Compound & Symmetry & Method & Mean atomic volume [Å³ per atom] & experiment \\
\hline
Mo$_3$V$_3$Sb$_2$ & R32 & PET-OMAD-S (machine-learned potential) & 15 & - \\
orthorhombic-I zirconium dioxide & Pbca & HSE06 & 11 & ZrO2 (P21/c): volume = 11.72 Å³/atom (diffraction) \\
Cu$_4$IrTa & F$\bar{4}$3m & MS-PBEl & 12 & - \\
Ti$_2$ZrSe$_6$ & C2/m & r²SCAN+D3(BJ) & 24 & - \\
magnesium boron nitride & P4/mmm & HSE06 & 11 & Mg3BN3 (P63/mmc): volume = 12.46 Å³/atom (diffraction) \\
GaAlCa$_2$As$_2$O$_2$ & Cm & MACE-MPA-0+D3(BJ) (machine-learned potential) & 18 & - \\
MgBaS$_2$O$_8$ & R$\bar{3}$ & MACE-MPA-0 (machine-learned potential) & 13 & - \\
V$_4$Ga$_3$InO$_{16}$ & C2 & PBEsol & 10 & - \\
Rh$_2$Co$_3$SrP$_2$ & Cm & vdW-DF3-opt2 & 14 & - \\
Sn$_3$CuAu$_3$ & R$\bar{3}$ & PET-OMat-S (machine-learned potential) & 23 & - \\
Ti$_3$Si$_5$Ge & C2 & r2SCAN & 14 & - \\
Ti$_3$ZrS$_4$Se$_4$ & Cm & r²SCAN+D3(BJ) & 22 & - \\
tetragonal SZO & - & HSE06 & 14 & SrZrO3 (Pnma): volume = 13.79 Å³/atom (diffraction) \\
Pd$_3$NiFeZr & R3m & EAM (force field) & 15 & - \\
Sn$_2$MgCaO$_6$ & R3 & vdW-DF-C09 & 13 & - \\
CrTa$_{12}$ & R$\bar{3}$m & r2SCAN & 18 & - \\
GaBNP & C2/m & HSE06+D3 & 14 & - \\
ZnZr$_4$Hf & P4/mmm & r²SCAN+SOC & 22 & - \\
WYC$_2$ & Pnma & PET-OMat-S (machine-learned potential) & 13 & - \\
Ru6Al5P & Immm & PBEsol & 13 & - \\
Sc$_8$Te & P$\bar{6}$2m & r2SCAN & 24 & - \\
Al$_5$Rh$_4$Ru & P4/mmm & PET-MAD-S 1.6 (machine-learned potential) & 13 & - \\
Ni$_3$YSi$_2$ & P6/mmm & r²SCAN-L & 14 & - \\
NiPtCo$_4$ & P6/mmm & PET-OMat-S (machine-learned potential) & 12 & - \\